First-principles data

Q: What does MACE-MPA-0 (machine-learned potential) give for Sr2CaLaNi8 (R3m)?
A: The cell volume per atom is 16.7 Å^3/atom.

Task: estimate the WC result for La2Ag2AlInGa4 (Pmm2).
Answer: cell volume per atom 21.0 Å^3/atom

Task: estimate the HSE06 result for Ba3C (Cmme).
Answer: cell volume per atom 44.0 Å^3/atom

Q: What does BLYP give for Ir5Co (C2/m) (all spins aligned parallel) (remark: doubtful)?
A: The cell volume per atom is 14.7 Å^3/atom.

Q: What does r2SCAN give for Ge3Si3C2 (Pmm2) (ε_[001] = -1.2%, uniaxial)?
A: The cell volume per atom is 15.8 Å^3/atom.

Q: What does PET-OMAD-S (machine-learned potential) give for Tl2SbBi (P-4m2)?
A: The cell volume per atom is 38.2 Å^3/atom.

Task: estimate the PET-OMat-S (machine-learned potential) result for Ba2IrO6 (Fm-3m) ((110) biaxial strain, ε = +1.5%).
Answer: cell volume per atom 16.1 Å^3/atom

Task: estimate the GFN1-xTB (tight binding) result for 1T-NbS2 (ε_[11-20] = +1%, uniaxial).
Answer: cell volume per atom 15.4 Å^3/atom

Task: estimate the rVV10 result for C4Te6 (P21/c).
Answer: cell volume per atom 27.5 Å^3/atom

Q: What does r2SCAN give for Ba3P2O2Te6 (P-3m1)?
A: The cell volume per atom is 35.0 Å^3/atom.

Task: estimate the rVV10 result for C13H6F3I2N (P212121).
Answer: cell volume per atom 13.5 Å^3/atom
Measurements on it find a volume of 13.91 Å³/atom (120 K, diffraction).

Task: estimate the HSE06+D3(BJ) result for C2H4N2S2 (P21/c) (at 2 GPa).
Answer: cell volume per atom 10.8 Å^3/atom

Task: estimate the LDA result for fcc Rn (input structure in space group R-3m).
Answer: cell volume per atom 54.8 Å^3/atom

Task: estimate the HSE06 result for SnBe3S3Se (Pmm2).
Answer: cell volume per atom 18.4 Å^3/atom

Task: estimate the HISS result for Zr2CoPtCu2Sn2 (P-4m2).
Answer: cell volume per atom 16.3 Å^3/atom

Q: What does PBEsol give for LaTaO4 (I41/amd)?
A: The cell volume per atom is 16.3 Å^3/atom.
In the lab, LaTaO4 (Cmc21) shows a volume of 13.61 Å³/atom (diffraction).

Q: What does PBEsol give for Ca5Pt4 (C2/m)?
A: The cell volume per atom is 23.3 Å^3/atom.

Task: estimate the PET-OMat-S (machine-learned potential) result for Ta12CoRh3 (Fm-3).
Answer: cell volume per atom 17.0 Å^3/atom

Task: estimate the r2SCAN result for Ni3Au2CuSn2 (Pm) (ε_[100] = -1.2%, uniaxial).
Answer: cell volume per atom 14.9 Å^3/atom

Task: estimate the rev-vdW-DF2 result for ZnS2C2Se6F6 (R-3) (under 2 GPa).
Answer: cell volume per atom 18.1 Å^3/atom

Q: What does SCAN give for Cs2TlPO4 (Imm2)?
A: The cell volume per atom is 21.2 Å^3/atom.

Task: estimate the EAM (force field) result for TiTaMoCo (F-43m).
Answer: cell volume per atom 15.6 Å^3/atom

Q: What does r2SCAN give for Y3IrAl3SnGe (P-6) (-1.5% uniaxial strain along [11-20])?
A: The cell volume per atom is 20.6 Å^3/atom.

Q: What does SevenNet-l3i5 (machine-learned potential) give for NiVGe (I4/mmm)?
A: The cell volume per atom is 13.4 Å^3/atom.